Computed values

crystal  space group  case  functional  remark  result  experiment
LuTaO4  P-4m2  -  DFT-PBE  -  mh* (harmonic average over directions) 1.530 mₑ  -
BaCaZrNbO6  F-43m  -  DFT-PBEsol  -  DOS near EF (about ±0.2 eV) 0.205 states/eV per atom  -
BaPbZr2O6  P4/mmm  (001) in-plane biaxial strain of +0.5%  DFT-PBE  doubtful  mh* (harmonic average over directions) 1.633 mₑ  -
HfTiS2Se2  -  sheet, +0.5% uniaxial strain along a shortest lattice vector  DFT-r2SCAN  -  unit-cell parameter a 3.628 Å; length of lattice vector b 6.229 Å; mean distance to the closest neighbouring atom 2.504 Å; vertical height h between the lowest and highest atoms 2.975 Å; shortest bond length from S to its first coordination sphere 2.451 Å; longest S bond length in the first coordination shell 2.511 Å  -
Bi4P3Cl3  C2/m  -2.25% biaxial strain in the (001) plane, other dimensions held  DFT (LDA)  -  calculated VBM–CBM gap 0.00 eV  -
CsCl-type CaHg  Pm-3m  -  DFT-PBE  -  C44 25.84 GPa; ν_VRH 0.267; aggregate compressional wave velocity VP 2.934 km s⁻¹; transverse elastic wave velocity in the polycrystal 1.655 km s⁻¹; Debye temperature ΘD from the average sound velocity 181.7 K  -
CoAl3  P4/mmm  uniaxial strain ∥ [100]: +1.2%  RPBE  -  V/N 14.6 Å3/atom  -
GeHf3C3Sn  P3m1  -  DFT (LDA)  -  DOS near EF (about ±0.2 eV) 0.286 states/eV per atom  -
Ru4Ge3C  R3  -  optB88-vdW  -  V/N 14.1 Å3/atom  -
Cs2LiSbCl6  P4/mmm  P4/mmm order with 33% unlike pairs  LAK  doubtful: it includes the strain energy of another functional's geometry  ΔE vs. Fm-3m order 75.58 meV/atom  -
AlB2-type HfB2  P6/mmm  -0.8% uniaxial strain along [0001]  DFT (LDA)  -  V/N 9.5 Å3/atom  unstrained HfB2 (P6/mmm): volume = 9.90 Å³/atom (diffraction)
ZnCdPb2O4  P4mm  -  r2SCAN+rVV10  -  ΔHf -1.21 eV per atom  -